crystal  symmetry  method  remark  formation energy [eV per atom]  experimental value
Ba3ZrSn2O9  P-3m1  SevenNet-0+D3(BJ) (machine-learned potential)  -  -2.7  -
Hf3TiN2  Cc  PET-OMat-S (machine-learned potential)  -  -1.3  -
Si3C2Ge  P3m1  MACE-MPA-0 (machine-learned potential)  -  0.0  -
TaTiGe2Si2  F222  LAK  doubtful: it includes the strain energy of another functional's geometry  -0.3  -
TaHfC2  P6_3mc  PET-MAD-S 1.6 (machine-learned potential)  doubtful: it relaxed to a cell whose proportions differ from the given one's by over 8%  -0.5  -
Na2Be2AsSb  P-6m2  PBE+D3(BJ)  -  -0.2  -
Zn3SSe2  P-3m1  DFT-PBEsol  -  -0.4  -
Al3Ga4As7  R3m  DFT-PBE  -  -0.4  -
HfZrO4  P4/nbm  SevenNet-0 (machine-learned potential)  -  -3.4  -
Au4PbSiP4  Amm2  PET-OMat-S (machine-learned potential)  -  0.0  -
Ba3Ti2SnO9  P4/mmm  MACE-MPA-0 (machine-learned potential)  -  -2.9  -
LiAuB2Si2  P-3m1  DFT-PBE  -  0.2  -
GeTe  P6_3/mmc  DFT-PBE  -  0.0  GeTe (R3m): formation enthalpy -49.6 kJ/mol, or -0.257 eV per atom (at 298 K)
ZrGeSiO6  P2  DFT-PBE  -  -2.5  -
BaSrCaMgSn2O8  P3m1  DFT-PBE  -  -2.2  -
CuSbSe2  R3m  AM05  doubtful: it includes the strain energy of another functional's geometry  0.0  CuSbSe2 (Pnma): formation enthalpy -98.49 kJ/mol (powder, 298 K, EMF)